Q: What does r²SCAN give for Cu3AgNi2 (space group No. 123)?
A: The ΔE_f is 0.12 eV/atom.

Q: What does GW (G0W0 from r²SCAN) give for Mg2CdZnS4 (space group P3m1) (+2.4% biaxial strain in the (0001) plane, other dimensions held)?
A: The theoretical E_g is 3.24 eV.

Q: What does r²SCAN give for Hg8Ge (space group No. 139)?
A: The V/N is 24.7 Å^3/atom.

Task: estimate the GGA-PBEsol result for Mn3CoFe2 (space group No. 10) (at a pressure of 4 GPa).
Answer: D(E) averaged from about 0.4 eV below to about 0.4 eV above E_F 1.261 states/eV per atom and largest local spin magnetic moment μ_spin 1.113 μB

Q: What does GGA-PBEsol give for Pb4SbBr5 (space group No. 12) (remark: without LO-TO splitting)?
A: The highest Γ-point phonon frequency is 132 cm^-1.

Task: estimate the PET-OMat-S (machine-learned potential) result for Hf2TiTaO8 (space group C2/m) (remark: without LO-TO splitting).
Answer: highest Γ-point phonon frequency 785 cm^-1

Q: What does GGA-PBEsol give for Ca4Sb2S (space group No. 122) (+1% isotropic strain within the (001) plane)?
A: The energy relative to the unstrained structure is 1.598 meV/atom and the average in-plane stress (tensile positive) is 0.984 GPa.

Task: estimate the HSE12s result for YPt3B2 (space group P6/mmm).
Answer: theoretical E_g 0.00 eV

Q: What does TM give for rock-salt tin(II) telluride?
A: The V/N is 31.0 Å^3/atom.
When it is measured, the volume is 31.45 Å³/atom (diffraction).

Q: What does r²SCAN give for Zr2Pt2O (space group No. 123)?
A: The elastic stiffness c33 is 314.3 GPa, the elastic stiffness c44 is 51.86 GPa, the ν (Hill average) is 0.412, the longitudinal sound velocity v_l (polycrystalline) is 4.433 km s⁻¹, the v_t (polycrystal) is 1.710 km s⁻¹ and the Debye characteristic temperature from elastic data is 229.4 K.

Q: What does rev-vdW-DF2 give for In3AuAl3Ge2 (space group P-62m) (-2.4% biaxial strain in the (10-10) plane)?
A: The theoretical E_g is 0.00 eV.

Task: estimate the OFR2 result for NbV2CrN4 (space group No. 160) (remark: doubtful).
Answer: magnetic moment per atom 0.29 μ_B/atom